{"compound": "wurtzite cadmium telluride", "space_group": "P63mc", "measured": "CdTe (P63mc): band gap 1.47 eV (film, UV-Vis absorption)", "method": "PBE+D3(BJ)", "computed bandgap [eV]": 0.8}
{"compound": "cubic sodium selenoantimonate", "space_group": "I-43m", "method": "revPBE+D3(BJ)", "remark": "doubtful: it includes the strain energy of another functional's geometry", "E_f [eV atom⁻¹]": -0.7}
{"compound": "tetragonal ordered Hf0.2Zr0.8N", "space_group": "I4/m", "system": "N_i[0], simulation box of 30 atoms", "method": "SCAN", "density of states within about 0.4 eV of the Fermi energy [states/eV per atom]": 0.268}
{"compound": "rhombohedral TaSiC2", "space_group": "R3m", "system": "C_Si[0], simulation box of 28 atoms", "method": "GGA-PBEsol", "density of states within about 0.4 eV of the Fermi energy [states/eV per atom]": 0.373}
{"compound": "rocksalt yttrium nitride", "system": "(1 1 0) slab, 10.4-Å-thick slab", "method": "vdW-DF-C09", "electron affinity (EA) [eV]": 2.1}
{"compound": "tetragonal Ba3HfNb2O9", "space_group": "P4/mmm", "method": "vdW-DF-C09", "density of states within about 0.4 eV of the Fermi energy [states/eV per atom]": 0.177}
{"compound": "GaAl2As2P", "space_group": "Cm", "system": "(010) surface, 4.0 Å film", "method": "GGA-PBE", "electron affinity (EA) [eV]": 3.7}
{"compound": "WTi3Si2Ge2", "space_group": "Pm", "system": "Zn substituting for Si (next to 6 Si, 5 Ti and 1 W), 1 in 8", "method": "GGA-PBEsol", "density of states within about 0.4 eV of the Fermi energy [states/eV per atom]": 0.594}
{"compound": "monoclinic In3Se2S", "space_group": "Cm", "method": "optB88-vdW", "m_h* (harmonic average over directions) [m_e]": 0.151}
{"compound": "rocksalt barium telluride", "space_group": "Fm-3m", "system": "(1 1 0) slab, 7.4-Å-thick slab", "method": "MACE-MPA-0 (machine-learned potential)", "E_surf [J m-2]": 0.5}
{"compound": "monoclinic AlCl3 (aluminium chloride)", "space_group": "C2/m", "system": "sheet, N = 2 layers", "method": "rSCAN", "ionization energy [eV]": 8.2}
{"compound": "WMo3S6Se2", "space_group": "Cm", "system": "neutral S vacancy (site 2 of 6), 24-atom cell, from the pure elements", "method": "SCAN", "remark": "doubtful: it includes the strain energy of another functional's geometry", "formation energy E_f [eV]": 3.3}
{"compound": "rhombohedral NiBr2 (nickel(II) bromide)", "space_group": "R-3m", "system": "sheet, 1-layer", "method": "rVV10", "magnetic moment per atom [μ_B/atom]": 0.7}
{"compound": "tetragonal MnFePtNi9", "space_group": "P4mm", "method": "r²SCAN", "density of states within about 0.4 eV of the Fermi energy [states/eV per atom]": 0.839, "spin polarization near the Fermi level [%]": -57.95, "largest local magnetic moment (spin contribution) [μB]": 3.700}
{"compound": "Ga2Al3P2As3", "space_group": "Cm", "method": "MACE-MPA-0 (machine-learned potential)", "incompressibility [GPa]": 83}
{"compound": "orthorhombic B4Al4P6SbAs", "space_group": "Imm2", "method": "SCAN", "remark": "doubtful: the gap is so narrow that the bands may be inverted", "m_h* (harmonic average over directions) [m_e]": 0.291}
{"compound": "MgZnGeSiN4", "space_group": "P1", "method": "RPBE+D3", "remark": "doubtful: it includes the strain energy of another functional's geometry", "E_f [eV atom⁻¹]": -0.7}
{"compound": "tetragonal CoPtNi", "space_group": "P4/nmm", "method": "EAM (force field)", "volume [Å3/atom]": 12}
{"compound": "tetragonal ScAuGe", "space_group": "P4/nmm", "method": "GGA-PBEsol", "computed bandgap [eV]": 0.0}
{"compound": "tetragonal ZrCuSiAs", "space_group": "P4/nmm", "system": "(1 0 0) slab, 3.6-Å-thick slab", "method": "optB88-vdW", "density of states within about 0.2 eV of the Fermi energy [states/eV per atom]": 0.643}
{"compound": "AgInTe2", "space_group": "R-3m", "system": "(11-20) surface, 8.4 Å film", "method": "r²SCAN", "work function Φ [eV]": 4.8}
{"compound": "orthorhombic LiCu2F5", "space_group": "Cmcm", "system": "(0 0 1) slab, 9.7-Å-thick slab", "method": "r²SCAN", "electron affinity (EA) [eV]": 7.0}
{"compound": "orthorhombic KMgP", "space_group": "Cmme", "system": "H_i[0], 24-atom supercell, -4.5% in-plane biaxial strain, (110)-oriented in the ordered crystal's frame", "method": "AM05", "largest local magnetic moment (spin contribution) [μB]": 0.214}
{"compound": "TiSnSe4", "space_group": "P-3m1", "system": "Br substituting for Se (next to 3 Ti), 1 in 16", "method": "PBE+D3(BJ)", "substitutional energy [eV]": -0.6}
{"compound": "orthorhombic ordered Sr0.75Ca0.25Si2", "space_group": "C222", "method": "PET-OMAD-S (machine-learned potential)", "incompressibility [GPa]": 57}
{"compound": "cubic lithium iodide", "system": "(1 1 0) slab, 8.5-Å-thick slab", "method": "PET-OMAD-S (machine-learned potential)", "E_surf [J m-2]": 0.2}
{"compound": "wurtzite indium antimonide", "system": "(11-20) slab, 7.0-Å-thick slab", "measured": "InSb (F-43m): ionisation energy 4.8 eV (photoemission threshold)", "method": "GGA-PBE", "ionization energy [eV]": 4.9}
{"compound": "monoclinic WTiMo2Te8", "space_group": "Pm", "method": "PBE+D3(BJ)", "volume [Å3/atom]": 24}
{"compound": "tetragonal MnFeNi2", "space_group": "I-4m2", "system": "(1 0 0) slab, 3.6-Å-thick slab", "method": "GGA-PBE", "magnetic moment per atom [μ_B/atom]": 2.1}
{"compound": "TaSn2S5Se", "system": "V_Se[0] in a sheet, simulation box of 36 atoms", "method": "GGA-PBE", "remark": "doubtful", "work function Φ [eV]": 5.6}
{"compound": "rhombohedral Si2CGe", "space_group": "R3m", "method": "GGA-PBE", "a [angstrom]": 3.414, "c-axis lattice parameter [angstrom]": 18.17}
{"compound": "trigonal ordered Al0.5Ga0.5As", "space_group": "P3m1", "system": "(11-20) slab, 4.0-Å-thick slab", "method": "PBE+D3(BJ)", "electron affinity (EA) [eV]": 3.6}